DFT results

With RPA@r2SCAN, we obtain for aluminum niobate (Pnc2, orthorhombic) a formation energy from the elements of -3.01 eV per atom.
Calculations on Au5Ag (P-62m, hexagonal) (shear strain of +0.75% between the [0001] and [11-20] directions) with PET-OMAD-S (machine-learned potential) yield a strain energy of 0.092 meV/atom and a tangential stress of 0.221 GPa.
Calculations on RuCoNiAl3 (P4mm) (-2% biaxial strain in the (110) plane) with rMS-RPBEl yield a cell volume per atom of 12.0 Å^3/atom.
With r²SCAN, we obtain for Cs2CaCd2Se4 (C2/m, monoclinic) (biaxially strained by -3% in the (010) plane) a strain energy of 8.907 meV/atom and an average in-plane stress (σxx + σyy)/2 (tensile > 0) of -1.509 GPa.
Calculations on CaBe5As4 (P-3m1, trigonal) with LAK (remark: doubtful: it includes the strain energy of another functional's geometry) yield a formation energy from the elements of -0.21 eV per atom.
With GGA-PBEsol, we obtain for NaAuS2 (C2/m, monoclinic) (remark: without LO-TO splitting) a top zone-centre optical mode of 329 cm⁻¹.
Calculations on CdHgSe2 (P-4m2, tetragonal) (under 8 GPa pressure) with r²SCAN yield a cell volume per atom of 25.9 Å^3/atom.
With PET-OMat-S (machine-learned potential), we obtain for ZrTaV4 (F-43m, cubic) a wavenumber of the lowest-lying optical phonon at the Brillouin zone centre (negative if imaginary) of 136.8 cm⁻¹.
Calculations on RbCsAg3AuSb2 (Cm, monoclinic) with HSE yield a computed VBM–CBM gap of 1.42 eV.
Calculations on BaAsH (P2_1/m, monoclinic) with PBEsol0+SOC yield a cell volume per atom of 25.3 Å^3/atom.
With LDA+U, we obtain for YLuPAsO8 (I-4m2, tetragonal) a cell volume per atom of 11.9 Å^3/atom.
Calculations on GaAl4P5 (I-4m2, tetragonal) with PET-OMAD-S (machine-learned potential) yield a cell volume per atom of 20.4 Å^3/atom.
With TPSSh, we obtain for SbTlF6 (R-3, rhombohedral) (remark: doubtful: it relaxed to a cell whose proportions differ from the given one's by over 8%) a computed minimum direct band gap of 5.223 eV.
With r²SCAN, we obtain for Na2Rh (Fm-3m) (at 2 GPa) (remark: doubtful: the run may have ended in a false, metastable or unconverged electronic or spin state; without LO-TO splitting) a top zone-centre optical mode of 196 cm⁻¹.
Calculations on ScIn2AlN4 (R-3m, rhombohedral) with r²SCAN yield a wavenumber of the lowest-lying optical phonon at the Brillouin zone centre (negative if imaginary) of 95.42 cm⁻¹, a direction-averaged lattice contribution to the thermal conductivity at 300 K of 6.372 W/(m·K), a κ_lat ⊥ c at 300 K of 6.805 W/(m·K), a lattice thermal conductivity κL along c at 300 K of 5.507 W/(m·K) and a directionally averaged lattice thermal conductivity at 300 K without isotope scattering of 6.376 W/(m·K).
With r²SCAN, we obtain for NaAgCdSiTe4 (I-4, tetragonal) a computed minimum direct band gap of 1.555 eV.
With r²SCAN, we obtain for TaMo5 (P2/m, monoclinic) (ε_[100] = +1%, uniaxial) a maximum first-shell Ta–neighbour separation r_max of 2.775 angstrom and a mean transverse normal strain of -0.316 %.
With r²SCAN, we obtain for In3NbO4 (Imm2, orthorhombic) a wavenumber of the lowest-lying optical phonon at the Brillouin zone centre (negative if imaginary) of 41.02 cm⁻¹, a mean clamped-ion dielectric constant of 7.371 and a directionally averaged long-wavelength refractive index of 2.715.
With M11-L, we obtain for MgYAuGa (F-43m, cubic) (remark: doubtful) an average DOS within approximately ±0.2 eV of the Fermi level of 0.333 states/eV per atom and an average band velocity magnitude at EF of 7.553 10⁵ m/s.
Calculations on tetragonal SiS2 (I-42d) (+1.6% biaxial strain in the (110) plane) with SOGGA11 yield a cell volume per atom of 27.0 Å^3/atom. In the lab, unstrained SiS2 (I-42d) shows a volume of 21.34 Å³/atom (diffraction).
Calculations on LuInNb2O8 (Cm, monoclinic) with HSE yield a calculated density of 5.773 g cm⁻³, a mean nearest-neighbour (NN) spacing of 1.942 angstrom, a cell parameter a of 13.23 angstrom, a b-axis lattice constant of 3.912 angstrom, a c-axis length of 7.009 angstrom and a β angle of the conventional unit cell of 106.9 degrees.
With HSE, we obtain for Mo2Zn (P-3m1, trigonal) a c13 of 121.4 GPa, a c33 of 383.4 GPa, a c44 of 71.31 GPa, a ν_VRH of 0.331, a polycrystalline P-wave velocity of 5.881 km/s and a polycrystalline transverse sound velocity of 2.956 km/s.
With GGA-PBEsol, we obtain for KNaBa2Br6 (R3) (-0.75% biaxial strain in the (0001) plane) a cell volume per atom of 38.1 Å^3/atom.
Calculations on Sc3BC3 (P4/mmm, tetragonal) with GGA-PBEsol yield a phonon-limited in-plane resistivity ρab at 300 K of 28.15 μΩ cm, a c-axis resistivity due to electron-phonon scattering at 300 K of 27.67 μΩ cm, an electron-phonon coupling parameter of 0.323 and a conduction-electron mean free path at 300 K of 6.996 nm.
Calculations on Rb3CuI2 (Immm, orthorhombic) ((001)-plane biaxial strain: +1.5%, cell clamped out of plane) with MACE-MPA-0 (machine-learned potential) (remark: without LO-TO splitting) yield a top zone-centre optical mode of 74 cm⁻¹.
With HISS, we obtain for SrNb2Cu2 (I4/mmm, tetragonal) a cell volume per atom of 20.3 Å^3/atom.
Calculations on Ba2PtI (P2_1/m, monoclinic) with WC (remark: doubtful: it includes the strain energy of another functional's geometry) yield a formation energy from the elements of -1.16 eV per atom.
With PET-OMat-S (machine-learned potential), we obtain for Cd4TaNbN6 (C2, monoclinic) a GH of 33.24 GPa, a polycrystalline Young's modulus (Hill) of 91.11 GPa, a ν_VRH of 0.371, a polycrystalline P-wave velocity of 4.714 km/s, a polycrystalline transverse sound velocity of 2.137 km/s and a Debye temperature (elastic) of 288.6 K.
Calculations on Ba3PCl3 (Pm-3m, cubic) with GGA-PBEsol yield a cell volume per atom of 35.8 Å^3/atom.
With r²SCAN, we obtain for BaAu2BAs (I4mm) a cell volume per atom of 23.8 Å^3/atom.
Calculations on Zr3N4 (Pnma) with GGA-PBEsol yield a cell volume per atom of 12.1 Å^3/atom. Experimentally, Zr3N4 (I-43d) has a volume of 10.94 Å³/atom (diffraction).
Calculations on Zn2Ge2P3Sb (C2, monoclinic) (ε_[010] = -1.2%, uniaxial) with GLLB-SC yield a computed VBM–CBM gap of 1.25 eV.